First-principles data

Co6Zn3Si2Ge (Cmmm)
functional: HSE06
mean atomic volume: 11.0 Å³/atom

Al₂TeSe₄ (No. 87), at 0.5 GPa
functional: r²SCAN
lattice parameter a: 7.606 Å
lattice parameter c: 6.351 Å
density ρ: 4.497 g/cm³
mean nearest-neighbor separation: 2.470 Å
d_min(Te–first shell): 2.835 Å
maximum first-shell bond length around tellurium: 2.835 Å

RuPt intermetallic (No. 123), on the lattice of FePt
functional: HSE06
density of electronic states g(E) within roughly 0.2 eV on either side of the Fermi level: 1.013 states/eV per atom
average v_F: 6.055 10⁵ m/s

VRh₂Ir intermetallic (No. 40)
functional: PET-OMat-S (machine-learned potential)
bulk modulus K: 267 GPa

KSrHgP (F-43m)
functional: HLE16
direction-averaged optical dielectric constant: 11.21
long-wavelength index of refraction (isotropic average): 3.349
refractive index difference n_e − n_o: 0.000

Nb₅Ni intermetallic (No. 65), at 10 GPa
functional: PET-MAD-S 1.6 (machine-learned potential)
remark: without LO-TO splitting
ω_max(Γ): 257 1/cm

ZrNbSn intermetallic (No. 139)
functional: MS0
density of electronic states g(E) within roughly 0.2 eV on either side of the Fermi level: 0.532 states/eV per atom

In₃Sc₂Os intermetallic (No. 123)
functional: PBEsol
density of electronic states g(E) within roughly 0.2 eV on either side of the Fermi level: 0.518 states/eV per atom

Mg₄Pt₃AuGa₂ intermetallic (No. 5)
functional: PBEsol
formation energy per atom: -0.69 eV/atom

Mg3TaN3 (Cmcm)
functional: PET-OMat-S (machine-learned potential)
mean atomic volume: 13.2 Å³/atom

CaPd2Sb (R-3m)
functional: PET-OMAD-S (machine-learned potential)
remark: without LO-TO splitting
ω_max(Γ): 205 1/cm

SnWS₄ (tin tungsten sulfide) (No. 187)
functional: vdW-DF-cx
formation energy per atom: -0.52 eV/atom

Ruddlesden–Popper NaLaTiO₄
functional: r²SCAN
computed direct band gap: 3.128 eV

CsIS₂O (No. 8)
functional: vdW-DF2
mean atomic volume: 31.9 Å³/atom

beryllium dihydride (No. 122), -2.4% uniaxial strain along [100]
functional: r²SCAN
mean atomic volume: 7.9 Å³/atom
experiment: unstrained BeH2 (Ibam): volume 8.09 Å³/atom (diffraction)

HfTe2Se (P21/m)
functional: LDA
density of electronic states g(E) within roughly 0.4 eV on either side of the Fermi level: 0.258 states/eV per atom
alloy formation enthalpy from the P21/m parent compounds HfSe₃ and HfTe₃: -17.66 meV per atom